First-principles data

Task: estimate the HSE06+D3 result for an atomically thin sheet of rhombohedral Sr2SeBr2 [R-3m] (N = 2 layers).
Answer: computed lowest direct bandgap 4.785 eV

Q: What does LDA give for gamma-CuTi-type TiAg?
A: The average volume per atom is 16.1 A^3/atom.
When TiAg (P4/mmm) is measured, the volume is 17.17 Å³/atom (diffraction).